orthorhombic SrCa$_2$In$_2$Ge (Cmcm, No. 63), (010) surface plane, 17.5 Å film | PET-MAD-S 1.6 (machine-learned potential) | surface energy 0.46 J m⁻²
monoclinic Zr$_2$Pt$_3$Si$_4$ (P2$_1$/c, No. 14), neutral vacancy on the silicon sublattice (11-fold site), 36-atom cell | DFT-r2SCAN (remark: doubtful: the cells may differ in a second way, such as a distortion that only some of them made, so their differences needn't come from the stated change) | largest host-atom relaxation distance 0.237 Å
trigonal Ta$_5$NbAs$_3$P$_3$ (P3m1, No. 156), sulfur incorporated on the phosphorus sublattice (site 1 of 3), 1 in 9 | TM | mean density of states in a window of roughly ±0.4 eV centred on E$_F$ 0.192 states/eV per atom
monoclinic tritin tetroxide (Sn$_3$O$_4$) (P2$_1$/c, No. 14), isolated sheet, 2 layers | BEEF-vdW | calculated band-gap energy 2.18 eV; vs experiment: Sn3O4 (P21/c): band gap = 2.46 eV (powder, nanostructure, UV-vis diffuse reflectance)